First-principles data

formula & space group & case & method & remark & result & experiment \\
\hline
ordered Ga2Te1.5Se1.5 & #1 & - & r2SCAN meta-GGA & - & distance from gallium to the furthest atom in its first coordination sphere 2.671 Å & - \\
ZrCuAl2 & P4/mmm & - & HISS & without LO-TO splitting & highest-frequency Γ mode without LO–TO splitting 353 1/cm & - \\
CsHSe & #11 & - & r²SCAN+D3(BJ)-ATM & - & ε_s 5.8 & - \\
BaLiSn & P63/mmc & - & r2SCAN meta-GGA & doubtful: it relaxed to a cell whose proportions differ from the given one's by over 8% & elastic stiffness constant C33 22.08 GPa; elastic stiffness constant C44 10.45 GPa; Poisson's ratio from the Hill-averaged bulk and shear moduli 0.351; polycrystalline longitudinal elastic wave velocity v_l 2.829 km s⁻¹; transverse acoustic velocity v_T in polycrystalline form 1.354 km s⁻¹; θ_D^el 140.6 K & - \\
ordered Bi2Se0.5Te2.5 & #166 & under uniaxial strain of +0.8% in the [1-100] direction & rVV10 & without LO-TO splitting & highest-frequency Γ mode without LO–TO splitting 138 1/cm & - \\
SnCl3 & #12 & P = 2 GPa & rVV10 & doubtful: the cells may differ in a second way, such as a distortion that only some of them made, so their differences needn't come from the stated change & V/N 27.8 A^3/atom & - \\
wurtzite-derived beryllium silicon nitride & - & P = 5 GPa & r2SCAN meta-GGA & - & ε_s 8.3 & - \\
ordered LaP0.5Sb0.5 & #123 & - & r2SCAN meta-GGA & - & crystallographic density D_x 5.623 g/cm³; mean nearest-neighbor separation 3.166 Å; a 4.478 Å; lattice parameter c 6.341 Å; average distance from the P site to its 6 nearest neighbors 3.168 Å & - \\
BaCoAsO6 & P312 & on the lattice of BaRhAsO6 & HSE06 hybrid DFT & - & mean nearest-neighbor separation 1.946 Å; average distance from the Co site to its 6 nearest neighbors 1.869 Å & - \\
Sn2HgMgP4 & #82 & - & DFT (PBEsol) & - & elastic stiffness constant C13 51.34 GPa; elastic stiffness constant C33 85.69 GPa; elastic stiffness constant C44 38.04 GPa; Poisson's ratio from the Hill-averaged bulk and shear moduli 0.307; polycrystalline longitudinal elastic wave velocity v_l 4.536 km s⁻¹; transverse acoustic velocity v_T in polycrystalline form 2.391 km s⁻¹ & - \\
ordered Sn0.5Si0.5O2 & #113 & - & DFT (PBEsol) & doubtful: two programs disagree under PBEsol & lattice thermal conductivity (κ_xx + κ_yy + κ_zz)/3 at 300 K 14.68 W/mK; phonon thermal conductivity perpendicular to the c-axis at 300 K 13.13 W/mK; isotopically pure lattice thermal conductivity κ_pure at 300 K, averaged over x, y and z 15.06 W/mK & - \\
ordered In0.75Ga0.25Sb & #25 & - & HSE06 hybrid DFT & - & calculated band gap 0.29 eV & - \\
FeN2 (iron pernitride) & #58 & - & DFT (PBEsol) & - & magnetic moment per atom 0.02 Bohr magnetons per atom & - \\
Al3VZr2 & #166 & [0001] axis strained by +2.4%, remaining dimensions unchanged & DFT-LDA & - & density of states within about 0.2 eV of the Fermi energy 1.064 states/eV per atom; largest local spin magnetic moment μ_spin 0.006 μB; spin polarization ratio near the Fermi energy -4.93 % & - \\
AgSO4 (silver(II) sulphate) & #2 & -3% equibiaxial strain in (010) & r2SCAN meta-GGA & without LO-TO splitting & highest-frequency Γ mode without LO–TO splitting 1093 1/cm & unstrained AgSO4 (beta, monoclinic CuSO4-related, P21/c): highest zone-centre phonon = 1184 cm⁻¹ (powder, Raman spectroscopy) \\
B2 VRu & Pm-3m & +4.5% uniaxial strain along [111] & DFT-LDA & - & V/N 13.0 A^3/atom & unstrained VRu (Pm-3m): volume = 13.37 Å³/atom (diffraction) \\
alpha-tungsten(VI) chloride & - & - & rVV10 & - & V/N 25.2 A^3/atom & volume = 25.50 Å³/atom (diffraction) \\
CaMoO4 & Cmcm & - & DFT (PBEsol) & without LO-TO splitting & highest-frequency Γ mode without LO–TO splitting 908 1/cm & CaMoO4 (I41/a): highest zone-centre phonon = 879 cm⁻¹ (spontaneous Raman) \\
Nb5Si & Cmmm & - & HISS & - & calculated band gap 0.00 eV & - \\
Al2CoFe & #225 & P = 15 GPa & r2SCAN meta-GGA & - & density of states within about 0.2 eV of the Fermi energy 0.644 states/eV per atom; average v_F 3.783 10⁵ m/s; Hill-averaged shear modulus G_H 169.5 GPa; aggregate Young's modulus Y (VRH) 417.8 GPa; elastic stiffness constant C11 447.6 GPa; elastic stiffness constant C12 167.0 GPa & - \\
YLiOS & #129 & - & HSE06 hybrid DFT & - & calculated band gap 4.08 eV & - \\
PtBaSeO6 & #149 & constrained to the BaPtTeO6 lattice & DD-r²SCANH & - & calculated smallest valence-to-conduction band gap at the same k-point 4.093 eV & - \\
MgNb2O6 (magnesium metaniobate) & #38 & - & PBEsol+U & doubtful & hole eff. mass (directional harmonic avg.) 4.184 m_e & - \\
NbGaBa2O6 & #139 & constrained to the Sr2GaNbO6 lattice & HSE06+BSE & - & binding energy E_bind of the lowest momentum-direct exciton 0.793 eV; refractive index at 589 nm including excitonic effects 2.251 & - \\
ordered Al0.25Ga0.75O & #5 & - & DFT-LDA & - & calculated band gap 2.12 eV & - \\
CuYSe2 & #10 & - & r²SCAN+D3(BJ) & - & hole eff. mass (directional harmonic avg.) 0.372 m_e & - \\
HfTeSe & #12 & - & r²SCAN+D3(BJ) & doubtful: the gap is so narrow that the bands may be crossed or inverted & calculated band gap 0.09 eV & - \\
AgK2Cs3Sb2 & #166 & - & DFT-LDA & - & K_0 19 GPa & - \\
Sc3LuC2Cl4 & #6 & - & SevenNet-l3i5+D3(BJ) (machine-learned potential) & - & V/N 18.6 A^3/atom & - \\
GaAlTe3 & #9 & +2% (100) biaxial strain, out-of-plane dimension fixed & HSE12s & without LO-TO splitting & highest-frequency Γ mode without LO–TO splitting 340 1/cm & - \\
La4PAsSb2 & P2/m & -1% uniaxial strain along [001] & DFT (PBEsol) & - & calculated band gap 0.00 eV & - \\
La4Ag3Zn & P4/mmm & at 8 GPa & HSE06 hybrid DFT & - & density of states within about 0.2 eV of the Fermi energy 0.813 states/eV per atom & - \\